As measured, unstrained ScS (Fm-3m) has a resistivity of 20 μΩ cm (300 K).
Task: estimate the DFT-r2SCAN result for rock-salt ScS [Fm-3m] (+1.5% uniaxial strain along [110]).
Answer: ρ(300 K) 36.4 micro-ohm cm

Task: estimate the DFT-PBEsol result for Ru2CuAl [Pmm2, #25].
Answer: ρ(300 K) 28.1 micro-ohm cm

Measurements on Mo (Im-3m) at ambient pressure find a resistivity of 5.2 μΩ cm (bulk).
Q: What does DFT-PBEsol give for molybdenum (Mo) [Im-3m, #229] (external pressure of 5 GPa)?
A: The ρ(300 K) is 5.0 micro-ohm cm.

When unstrained PdCu (Pm-3m) is measured, the resistivity is 5.48 μΩ cm (polycrystal, 295 K, resistometry).
Q: What does DFT-r2SCAN give for B2 PdCu [Pm-3m] (+2.4% biaxial strain in the (001) plane)?
A: The ρ(300 K) is 3.9 micro-ohm cm.

Experimentally, NbN (phase not stated) has a resistivity of 58 μΩ cm.
Task: estimate the DFT-PBEsol result for WC-type NbN [P-6m2] (remark: doubtful).
Answer: ρ(300 K) 30.4 micro-ohm cm

Q: What does DFT-PBEsol give for CoNiSi4 [P4/mmm]?
A: The ρ(300 K) is 7.0 micro-ohm cm.

Measurements on Pt2Si (I4/mmm) find a resistivity of 35.2 μΩ cm (film, 295 K, four-point probe).
Q: What does DFT-PBEsol give for Pt2Si [I4/mmm] (+1.5% biaxial strain in the (001) plane)?
A: The ρ(300 K) is 5.0 micro-ohm cm.

Measurements on Zr (α, P63/mmc) at ambient pressure find a resistivity of 41 μΩ cm (293 K).
Task: estimate the DFT-r2SCAN result for α-zirconium [P63/mmc, #194] (external pressure of 4 GPa).
Answer: ρ(300 K) 41.2 micro-ohm cm

Task: estimate the DFT-r2SCAN result for B2 MgAu [Pm-3m] (-2.4% uniaxial strain along [001]).
Answer: ρ(300 K) 5.8 micro-ohm cm

Task: estimate the DFT-r2SCAN result for ZrNbN [P3m1, #156] (same cell size and shape as ZrWN).
Answer: ρ(300 K) 23.3 micro-ohm cm

Task: estimate the DFT-PBEsol result for NbW2 [I4/mmm].
Answer: ρ(300 K) 3.4 micro-ohm cm

Task: estimate the DFT-PBEsol result for HfVB2 [P4/mmm, #123].
Answer: ρ(300 K) 9.2 micro-ohm cm

Q: What does DFT-PBEsol give for TiMoAlC [P63mc, #186]?
A: The ρ(300 K) is 24.0 micro-ohm cm.

Measurements on Cu (Fm-3m) at ambient pressure find a resistivity of 1.673 μΩ cm (DC).
Task: estimate the DFT-PBEsol result for Cu [Fm-3m] (at 3 GPa).
Answer: ρ(300 K) 1.6 micro-ohm cm

Q: What does DFT-PBEsol give for W2IrAg [Pmm2]?
A: The ρ(300 K) is 28.7 micro-ohm cm.

Measurements on Al (Fm-3m) at ambient pressure find a resistivity of 2.65 μΩ cm (polycrystal, 293 K, handbook value).
Task: estimate the DFT-r2SCAN result for fcc aluminium (external pressure of 9 GPa).
Answer: ρ(300 K) 1.5 micro-ohm cm

In the lab, unstrained LaH2 (Fm-3m) shows a resistivity of 30 μΩ cm (295 K).
Q: What does DFT-PBEsol give for fluorite-type lanthanum dihydride (under biaxial strain of -1% in the (001) plane)?
A: The ρ(300 K) is 16.1 micro-ohm cm.

As measured, RuO2 (P42/mnm) has a resistivity of 36.1 μΩ cm (single crystal, 300 K).
Q: What does DFT-PBEsol give for rutile-type ruthenia?
A: The ρ(300 K) is 39.6 micro-ohm cm.

Q: What does DFT-PBEsol give for α-NiS [P63/mmc]?
A: The ρ(300 K) is 41.0 micro-ohm cm.

Q: What does DFT-PBEsol give for WVC [I-4m2, #119]?
A: The ρ(300 K) is 43.0 micro-ohm cm.

When Li (Im-3m) is measured, the resistivity is 8.55 μΩ cm (273 K, conductivity).
Task: estimate the DFT-PBEsol result for face-centered cubic elemental lithium.
Answer: ρ(300 K) 9.8 micro-ohm cm

Task: estimate the DFT-r2SCAN result for CuAl3 [I4/mmm, #139].
Answer: ρ(300 K) 4.4 micro-ohm cm

Q: What does DFT-r2SCAN give for CoAgAl2 [Fm-3m, #225]?
A: The ρ(300 K) is 15.0 micro-ohm cm.

Q: What does DFT-PBEsol give for TaVW2 [P4/mmm] (on the lattice of TaNbW2)?
A: The ρ(300 K) is 9.5 micro-ohm cm.